First-principles data

## CuAlSiSe₄ (space group I-4), (100) slab
band alignment (HSE06, as a correction to r2SCAN+rVV10) results
lower of the electron and hole barriers from rutile TiO₂ at the HSE06 level: -1.50 eV
CBO with respect to rutile TiO₂ (HSE06, lowest-energy surface): 1.21 eV
energy barrier for hole transfer from rutile-phase TiO₂ calculated with HSE06: -1.50 eV

## BaCu₄As₂ (space group R-3m)
r2SCAN results
atomic volume: 17.9 Å^3/atom
experimental value: volume 18.09 Å³/atom (diffraction)